{"formula": "Ni3Ga2Sb2", "sg": "C2/m, #12", "xc": "PET-OMat-S (machine-learned potential)", "volume [Å³/atom]": 17.0}
{"formula": "NbW", "sg": "Cmme", "xc": "GGA-PBE", "density of states within about 0.2 eV of the Fermi level [states/eV per atom]": 0.649}
{"formula": "AlIn4GaTe6", "case": "two-dimensional (2D) nanosheet", "xc": "GGA-PBE", "remark": "doubtful", "electron affinity [eV]": 3.95}
{"formula": "Cu3PdN", "sg": "Pm-3m", "case": "-1.5% biaxial strain in the (110) plane", "xc": "SevenNet-l3i5 (machine-learned potential)", "energy relative to the unstrained cell [meV/atom]": 3.193, "mean in-plane stress, positive in tension [GPa]": -2.922}
{"formula": "cubic perovskite barium metastannate", "case": "uniaxially strained by -1% along [111]", "xc": "GGA-PBEsol", "volume [Å³/atom]": 14.0, "measured": "unstrained BaSnO3 (Pm-3m): volume = 13.87 Å³/atom (diffraction)"}
{"formula": "AlB5N5Sb", "sg": "Cm, #8", "xc": "PBE+D3(BJ)", "calculated band gap [eV]": 0.00}
{"formula": "CaCd2P2", "sg": "P-3m1, #164", "xc": "HSE06@PBE", "calculated smallest direct gap [eV]": 1.693, "measured": "band gap = 1.58 eV (powder, photoluminescence)"}
{"formula": "Cs2LiAlI6", "sg": "P4/mmm", "xc": "MACE-MPA-0 (machine-learned potential)", "remark": "without LO-TO splitting", "highest zone-center phonon frequency [cm-1]": 306}
{"formula": "NaAlO2 (sodium aluminum dioxide)", "sg": "R3m, #160", "case": "at p = 4.5 GPa", "xc": "GGA-PBE", "volume [Å³/atom]": 10.3}
{"formula": "full-Heusler Co2FeAl", "xc": "GGA-PBEsol", "volume [Å³/atom]": 11.1}
{"formula": "LiNbO2", "sg": "P63/mmc", "case": "at 1.5 GPa", "xc": "DFT-LDA", "hole mass (harmonic mean over directions) [m_e]": 0.605}
{"formula": "SnSiO4", "sg": "I-4", "case": "+1% biaxial strain in the (110) plane", "xc": "GGA-PBEsol", "volume [Å³/atom]": 18.1}
{"formula": "SbO2", "sg": "Fm-3m", "xc": "PW91", "density of states within about 0.2 eV of the Fermi level [states/eV per atom]": 0.555, "mean Fermi velocity [10⁵ m/s]": 3.334, "energy relative to the C2/c structure [meV/atom]": 241.8}
{"formula": "PbSiAs2", "sg": "R3m, #160", "case": "under biaxial strain of +1.5% in the (0001) plane, other dimensions fixed", "xc": "PBE+D3(BJ)", "lowest optical phonon at the zone centre (negative if imaginary) [cm⁻¹]": 42.97}
{"formula": "In5Sn", "sg": "R32, #155", "xc": "PET-MAD-S 1.6 (machine-learned potential)", "remark": "without LO-TO splitting", "highest zone-center phonon frequency [cm-1]": 109}
{"formula": "Pt2CoNiSi4", "sg": "Pm, #6", "xc": "GGA-PBE", "lattice constant a [Å]": 5.348, "lattice constant b [Å]": 3.485, "lattice constant c [Å]": 5.885, "density [g/cm³]": 9.387, "mean distance to the nearest neighbour [Å]": 2.354, "β of the conventional cell [°]": 90.14}
{"formula": "AgAs2", "sg": "I4/mmm, #139", "xc": "MACE-MPA-0 (machine-learned potential)", "formation energy [eV/atom]": 0.26}
{"formula": "GaBNP", "sg": "P3m1", "xc": "GGA-PBE", "formation energy [eV/atom]": -0.39}
{"formula": "CdCrO4 (cadmium(II) chromate)", "sg": "I4_1/amd, #141", "xc": "LAK", "calculated smallest direct gap [eV]": 2.479}
{"formula": "Si6O", "sg": "P-31m, #162", "xc": "r2SCAN+rVV10", "density of states within about 0.2 eV of the Fermi level [states/eV per atom]": 0.332}
{"formula": "SnO2 (tin(IV) oxide)", "sg": "P6_222, #180", "xc": "PBE+D3(BJ)", "calculated smallest direct gap [eV]": 1.925, "measured": "SnO2 (P42/mnm): band gap = 3.54 eV"}
{"formula": "MgAg2", "sg": "Immm, #71", "case": "uniaxially strained by -2.25% along [001]", "xc": "r²SCAN", "calculated band gap [eV]": 0.00}
{"formula": "Be", "sg": "P63/mmc", "xc": "GGA-PBE", "density of states within about 0.2 eV of the Fermi level [states/eV per atom]": 0.067}
{"formula": "AlInC3N6", "sg": "R3c, #161", "xc": "DFT-LDA", "hole mass (harmonic mean over directions) [m_e]": 1.656}
{"formula": "In2AlP2Sb", "sg": "Imm2, #44", "case": "uniaxially strained by +2% along [001], zero transverse strain", "xc": "GGA-PBEsol", "energy relative to the unstrained cell [meV/atom]": 2.830, "uniaxial stress, positive in tension [GPa]": 1.725}
{"formula": "PbSnSSe", "sg": "R3m, #160", "xc": "MACE-MPA-0 (machine-learned potential)", "formation energy [eV/atom]": -0.48}
{"formula": "InGaN2", "sg": "P3m1, #156", "case": "(0001)-plane biaxial strain: -1%", "xc": "PET-OMat-S (machine-learned potential)", "energy relative to the unstrained cell [meV/atom]": 2.542, "mean in-plane stress, positive in tension [GPa]": -2.979}
{"formula": "KMnSb", "sg": "P4/nmm, #129", "xc": "PET-OMat-S (machine-learned potential)", "volume [Å³/atom]": 30.9, "measured": "volume = 29.00 Å³/atom (diffraction)"}
{"formula": "Mg4SnSiO8", "sg": "F-43m, #216", "case": "(001)-plane biaxial strain: -1.6%", "xc": "SevenNet-0 (machine-learned potential)", "energy relative to the unstrained cell [meV/atom]": 3.889, "mean in-plane stress, positive in tension [GPa]": -3.734}
{"formula": "Ti2ZrMoC4", "sg": "C2/m, #12", "case": "(001)-plane biaxial strain: -0.5%", "xc": "r²SCAN", "lattice constant a [Å]": 10.32, "lattice constant b [Å]": 3.120, "lattice constant c [Å]": 5.447, "density [g/cm³]": 6.365, "mean distance to the nearest neighbour [Å]": 2.175, "shortest distance from Ti to its first shell of neighbours [Å]": 2.148}
{"formula": "Zn2CrGe2", "sg": "Imm2, #44", "xc": "GGA-PBEsol", "formation energy [eV/atom]": 0.23}
{"formula": "TaSbBr", "case": "sheet", "xc": "rVV10", "density of states within about 0.2 eV of the Fermi level [states/eV per atom]": 0.604}